Calculated properties

Calculations on palladium platinum cobalt oxide (Pd₂PtCo₃O₆) [C2/m] (at a pressure of 2.5 GPa) with GGA-PBE yield a volume of 10.4 Å³ per atom.
Calculations on Cs2PbSnBr2Cl4 [I4/mmm] with rev-vdW-DF2 yield a volume of 38.1 Å³ per atom.
With PBE+D4, we obtain for In2SbAs [P1] a volume of 32.0 Å³ per atom.
With PBEsol+D3, we obtain for gallium aluminum antimonide (GaAlSb₂) [P3m1] a calculated energy gap of 0.24 eV.
With LDA, we obtain for titanium bismuth aluminum oxide (TiBiAl₂O₆) [P4/mmm] a volume of 9.7 Å³ per atom.
With LDA, we obtain for Mo₄S₃Se₅ [P3m1] (P3m1 configuration, 30% heteroatomic pairs) a calculated energy gap of 0.50 eV.
With SCAN, we obtain for C15 ThRu₂ (+2% (001) biaxial strain) (remark: doubtful: the average over energy may be far from the value at the Fermi level itself, and can even change the other way) an average DOS within approximately ±0.2 eV of the Fermi level of 1.117 states/eV per atom.
Calculations on In₃GaTeSe₃ [P3m1] (+0.75% shear deformation between [112̄0] and [11̄00]) with HSE06@PBE yield a calculated direct band gap of 0.619 eV.
With PET-MAD-S 1.6 (machine-learned potential), we obtain for titanium nitride (TiN) (uniaxial strain ε = +1.6% along [001]) a volume of 9.6 Å³ per atom. In experiments on unstrained TiN (Fm-3m), the volume is 9.49 Å³/atom (diffraction).
Calculations on WMo₃S₇Se [P3m1] (+2% (0001) biaxial strain) with PBE+D3(BJ) yield a strain along the (0001) plane normal of -0.663 %.
With GGA-PBEsol, we obtain for the Sr-Hf-Cu compound SrHfCu₁₀ [P6/mmm] (+0.75% (101̄0) biaxial strain) (remark: doubtful) an average in-plane normal stress (+ tensile, − compressive) of 1.536 GPa.
With GGA-PBE, we obtain for indium gallium arsenide (InGaAs₂) [P3m1] a B0 of 54 GPa.
Calculations on Al4P2AsSb [P-42m] with GFN1-xTB (tight binding) yield a C44 of 23.94 GPa, a Poisson's ratio from the Hill-averaged bulk and shear moduli of 0.327, a HV (empirical estimate) of 3.575 GPa, a polycrystalline longitudinal sound velocity of 5.190 km s⁻¹, an aggregate shear-wave velocity VS of 2.629 km s⁻¹ and a θD^el of 312.1 K.
Calculations on Pt₃Zn₃SiSn [Amm2] with GGA-PBEsol (remark: doubtful: it includes the strain energy of another functional's geometry) yield a formation energy of -0.30 eV atom⁻¹.
With GGA-PBE, we obtain for SnSiO4 [P21] a formation energy of -1.89 eV atom⁻¹.
With GGA-PBE, we obtain for a freestanding sheet of titanium vanadium sulfide (TiVS₄) (remark: doubtful) a net magnetic moment μ of 0.05 Bohr magnetons per atom.